{"compound": "Ag2GeS3", "space_group": "Cmc21", "experimental value": "formation enthalpy = -198 kJ/mol (298 K, EMF)", "method": "HSE06", "ΔHf [eV atom⁻¹]": -0.31}
{"compound": "LuLiRb₂Sb₂", "space_group": "Ibam, No. 72", "method": "r²SCAN", "mean atomic volume [Å³ per atom]": 36.3}
{"compound": "VTi₂O₆", "space_group": "I4₁/amd, No. 141", "method": "r2SCAN+U", "remark": "the magnetic order is undecided", "maximum on-site magnetic moment [μB]": 0.84, "volume magnetization μ0M [T]": 0.11, "Fermi-level spin polarization magnitude [%]": 100, "energy advantage of parallel spin alignment over the best alternative arrangement [meV per magnetic atom]": 0.0}
{"compound": "BaPdAs2", "space_group": "Cmcm", "method": "r²SCAN", "volumetric mass density [g/cc]": 5.75, "decomposition energy (negative if stable) [meV atom⁻¹]": 10, "cohesive energy [eV atom⁻¹]": 3.88}
{"compound": "NbZrI₅", "space_group": "P1̄, No. 2", "system": "gap: HSE06, wavelength: 589, thickness: 500", "method": "r2SCAN+D4 with independent particles and HSE06's gap", "variation of the optical absorption onset with polarisation [eV]": 0.13, "linear absorption coefficient at a wavelength of 589 nm [per μm]": 6.26, "photovoltaic efficiency limit for an absorber thickness of 500 nm [%]": 27.1, "high-frequency dielectric constant ε∞ in the independent-particle approximation": 7.45}
{"compound": "Ni₂Mg₃Lu₁₂", "space_group": "I4/mmm, No. 139", "method": "r²SCAN", "ΔHf [eV atom⁻¹]": -0.10}
{"compound": "Mg₃SbAs", "space_group": "P6₃mc, No. 186", "method": "HSE06+D3", "calculated smallest direct gap [eV]": 2.41, "volumetric mass density [g/cc]": 3.55}
{"compound": "ThAg₂F₆", "space_group": "P6̄2m, No. 189", "method": "r2SCAN+rVV10", "ΔHf [eV atom⁻¹]": -3.02}
{"compound": "HgK₂O₂", "space_group": "I4/mmm, No. 139", "method": "PBE", "magnetic moment per atom [Bohr magnetons per atom]": 0.00}
{"compound": "MnCaTeO₆", "space_group": "P312, No. 149", "system": "element: Li", "method": "r2SCAN+U", "mean binding energy of lithium atoms occupying interstitial voids [eV atom⁻¹]": 2.44, "mean lithium intercalation potential [V]": 2.44, "volumetric swelling on lithium uptake [%]": 10.0, "lithium uptake in atoms per formula unit": 1, "energy above competing phases after full Li insertion [meV atom⁻¹]": 43}
{"compound": "Zr₂Ba₃S₇", "space_group": "Cmcm, No. 63", "system": "start: r²SCAN", "experimental value": "Zr2Ba3S7 (P42/mnm): band gap = 1.28 eV (single crystal, 295 K, photoluminescence peak)", "method": "GW (G₀W₀@r2SCAN)", "calculated energy gap [eV]": 1.94}
{"compound": "SnZrLi", "space_group": "P6₃/mmc, No. 194", "method": "r²SCAN", "ΔHf [eV atom⁻¹]": -0.52}